At the r²SCAN+rVV10 level, tetragonal Sr2ZrTaO6 (strontium zirconium tantalum oxide) (P4/mmm) shows a mean density of states in a window of roughly ±0.2 eV centred on EF of 0.191 states/eV per atom.
Experiment gives unstrained RuAl (Pm-3m) a shear modulus of 106 GPa (polycrystal, experimental column of Table 8) and a Young's modulus of 267 GPa. At the DFT-PBEsol level, cubic ruthenium monoaluminide (Pm-3m) (on the lattice of NiAl) shows a mean density of states in a window of roughly ±0.2 eV centred on EF of 0.654 states/eV per atom, a shear modulus (VRH average) of 166.2 GPa, an aggregate Young's modulus Y (VRH) of 431.9 GPa, a C11 of 530.6 GPa, a C12 of 272.6 GPa and a C44 of 196.9 GPa.
According to DFT-PBE, rhombohedral AuIn2 intermetallic (R3m) (-1.5% uniaxial strain along [0001]) has a mean density of states in a window of roughly ±0.2 eV centred on EF of 0.439 states/eV per atom, a mean Fermi velocity ⟨vF⟩ of 10.74 10⁵ m/s, an E_strain of 0.557 meV per atom and a uniaxial normal stress (compression negative) of -0.327 GPa.
As measured, unstrained Bi2Sn2O7 (phase not stated) has an optical gap of 2.75 eV (Tauc plot, hydrothermal powder, UV-vis diffuse reflectance). According to LAK, Bi2Sn2O7 (Fd-3m) (on the lattice of Bi2Ru2O7) has a theoretical energy band gap of 3.5 eV.
At the DFT-PBEsol level, a sheet of Cr3CoS4Br4 (+1.2% uniaxial strain along a shortest lattice vector) shows an E_vac − EF of 5.8 eV.
According to SCAN, cubic ordered Sc0.25In0.75N (Pm-3m) (-3% biaxial strain in the (001) plane) has an E_strain of 26.89 meV per atom and a mean biaxial stress (tension positive) of -11.92 GPa.
At the DFT-r2SCAN level, orthorhombic Bi2Mn2Al2O9 (bismuth manganese aluminum oxide) (Pbam) shows a maximum atom-resolved spin moment of 3.700 μB.
At the DFT-PBEsol level, VTaNb2N4 (P-6m2) (P-6m2 order with 18% unlike pairs) shows a mean density of states in a window of roughly ±0.4 eV centred on EF of 0.185 states/eV per atom and an energy measured from that of the P3m1 ordering with an unlike-pair fraction of 9% of 0.780 meV per atom.
According to PET-OMAD-S (machine-learned potential), cubic K2TaVO6 (potassium tantalum vanadium oxide) (Fm-3m) has a lowest zone-center optical phonon frequency (negative if imaginary) of -216.2 cm⁻¹.
At the GFN1-xTB (tight binding) level, monoclinic NbPtS4 (niobium platinum sulfide) (P2/m) (at 0.5 GPa) shows a mean density of states in a window of roughly ±0.2 eV centred on EF of 0.894 states/eV per atom.
According to PBE+SOC, orthorhombic Al4N3As (Amm2) (remark: doubtful: it includes the strain energy of another functional's geometry) has a heat of formation of -0.9 eV atom⁻¹.
Experimentally, unstrained Co3Sn2S2 (rhombohedral, R-3m) has a = 5.367 Å and a density of 7.25 g/cm³ (298 K, calculated from X-ray cell). At the DFT-PBEsol level, shandite-type Co3Sn2S2 (-3% biaxial strain in the (11-20) plane) shows a lattice constant a of 5.215 Å, a c-axis length of 12.58 Å, a density of 7.819 g/cc, a mean nearest-neighbor separation of 2.255 Å, a distance from sulfur to the closest atom in its first coordination shell of 2.116 Å and a longest S bond length in the first coordination shell of 2.131 Å.
At the SevenNet-0 (machine-learned potential) level, L12 NbCo3 (Pm-3m) shows a lowest zone-center optical phonon frequency (negative if imaginary) of 119.0 cm⁻¹.
At the DFT-PBE level, monoclinic ordered Mg0.2Zn0.8O (Cm) (-2% biaxial strain in the (100) plane) shows a mean atomic volume of 12 Å³ per atom.
According to DFT-PBEsol, cubic BaZrO3 (Pm-3m) has a bulk elastic modulus of 163 GPa.
At the DFT-PBEsol level, HfNi3 (P63/mmc) shows a mean density of states in a window of roughly ±0.4 eV centred on EF of 0.193 states/eV per atom.
At the HSE06@PBE level, Ca2AuN (Fm-3m) (at 5 GPa) shows a theoretical minimum direct band gap of 1.271 eV.
According to PET-OMat-S+D3(BJ) (machine-learned potential), monoclinic ordered MoS1.5Se0.5 (P2_1/m) (+1.5% uniaxial strain along [010]) has an E_strain of 2.162 meV per atom and a uniaxial normal stress (compression negative) of 2.555 GPa.
At the GW (G0W0@PBE) level, tetragonal ordered Sc0.5Al0.5N (P4/mmm) shows a theoretical energy band gap of 1.9 eV.
At the PET-OMat-S (machine-learned potential) level, orthorhombic Ti2TaPd3Ge3 (titanium tantalum palladium germanide) (Amm2) (+1.5% biaxial strain in the (100) plane) shows an E_strain of 3.637 meV per atom and a mean biaxial stress (tension positive) of 2.048 GPa.
At the DFT (LDA) level, tetragonal CsPb4As3 (cesium lead arsenide) (P4/mmm) shows a density of 7.809 g/cc, a mean nearest-neighbor separation of 3.081 Å, a lattice constant a of 5.006 Å, a c-axis length of 10.07 Å and a mean bond length between the Pb site and its 8 nearest neighbours of 3.261 Å.
At the GFN1-xTB (tight binding) level, orthorhombic NbW3Se8 (niobium tungsten selenide) (Imm2) (+4.5% shear strain between [001] and [010]) shows a mean density of states in a window of roughly ±0.4 eV centred on EF of 0.358 states/eV per atom.
According to DFT-PBEsol, tetragonal Ta3Mo3N4 (tantalum molybdenum nitride) (P4mm) (+2.25% shear strain between [001] and [110]) has a theoretical energy band gap of 0.0 eV.
In the lab, unstrained KNbO3 (P4mm) shows a volume of 12.98 Å³/atom (diffraction). According to PET-OMAD-S (machine-learned potential), cubic perovskite potassium metaniobate (+1.5% biaxial strain in the (001) plane) has a mean atomic volume of 13 Å³ per atom.
At the GW (G0W0@PBEsol) level, hexagonal ordered InGa0.5Al0.5O3 (P-6m2) shows a theoretical energy band gap of 3.5 eV.
At the DFT (LDA) level, monoclinic ordered WS1.5Se0.5 (Pm) (remark: doubtful: it includes the strain energy of another functional's geometry) shows a heat of formation of -0.9 eV atom⁻¹.
At the DFT-PBE level, orthorhombic NiAg3 intermetallic (Cmmm) (remark: without LO-TO splitting) shows a highest optical phonon frequency at Γ of 208 cm⁻¹.
According to DFT-PBEsol, monoclinic Hf2TiNiSi8 (hafnium titanium nickel silicide) (Pm) has a heat of formation of -0.5 eV atom⁻¹.
In the lab, InP (P63mc) shows an electron mass of 0.078 m_e (nanostructure, along c, magneto-photoluminescence up to 29 T). At the revPBE level, wurtzite indium monophosphide (P6_3mc) (+1.5% uniaxial strain along [0001]) shows a conduction-band effective mass of 0.03 m0.
At the WC level, In6P5As (C222) shows a directional harmonic mean hole mass ⟨1/mh*⟩⁻¹ of 0.077 m0.
At the DFT-PBE level, TaNbN2 (Imm2) shows a bulk elastic modulus of 326 GPa.
According to DFT-r2SCAN, monoclinic MgZn2S3 (magnesium zinc sulfide) (Cm) (Imm2 order) has a mean atomic volume of 21 Å³ per atom.